γ-AgMgSb, at 6 GPa
functional: LDA
density of states within about 0.2 eV of the Fermi level: 0.141 states/eV per atom

cubic K2SiF6
functional: r²SCAN
volume: 14 Å³ per atom
observed: volume 14.99 Å³/atom (diffraction)

CdTi (P4/nmm)
functional: PBE
remark: doubtful
mean Fermi velocity: 3.545 10⁵ m/s

Li2KSb (Fm-3m)
functional: PET-OMAD-S (machine-learned potential)
energy of formation: -0.5 eV per atom

TaZrC2 (P4/mmm)
functional: PBEsol
density: 10.47 g/cm³
mean distance to the nearest neighbour: 2.263 Å
mean distance from Zr to its 6 nearest neighbours: 2.273 Å
mean distance from Ta to its 6 nearest neighbours: 2.273 Å

Pd3Mo (I4/mmm)
functional: LDA (VWN)
density of states within about 0.2 eV of the Fermi level: 0.758 states/eV per atom
mean Fermi velocity: 3.759 10⁵ m/s

GaIn2N3 (P-3m1), +1% biaxial strain in the (0001) plane
functional: GFN1-xTB (tight binding)
remark: without LO-TO splitting
top optical phonon: 352 cm⁻¹

ZnMgO2 (P4/mmm), -1.2% biaxial strain in the (001) plane
functional: PBEsol
mean electron mass: 0.24 electron masses

Cu3Au-type Cu3Pd, +1.6% biaxial strain in the (001) plane, other dimensions held
functional: MEAM (force field)
lowest optical phonon at the zone centre (negative if imaginary): 112.8 cm⁻¹

Na2BrF (P4/mmm)
functional: HSE06@PBE
theoretical band gap: 6.1 eV

HgS (Cmc21)
functional: PBEsol
lattice constant a: 4.168 Å
lattice constant b: 7.214 Å
lattice constant c: 6.794 Å
density: 7.564 g/cm³
mean distance to the nearest neighbour: 2.547 Å
mean distance from Hg to its 4 nearest neighbours: 2.550 Å
observed: HgS (trigonal, red, P3121): density 8.1 g/cm³ (293 K)

Al3Ru4Si (Im-3m)
functional: LDA
bulk modulus: 249 GPa

TaVMoP3 (P-6)
functional: PBE+rVV10L
volume: 15 Å³ per atom

RuTi (R-3m)
functional: PBEsol
theoretical band gap: 0.0 eV
observed: RuTi (B2, Pm-3m): band gap 0 eV (a metal, no gap)

WMoBa2O8 (I-4)
functional: PBEsol
mean electron mass: 1.89 electron masses

AlTi2C MAX phase, +1% biaxial strain in the (0001) plane
functional: PBE
density of states within about 0.2 eV of the Fermi level: 0.332 states/eV per atom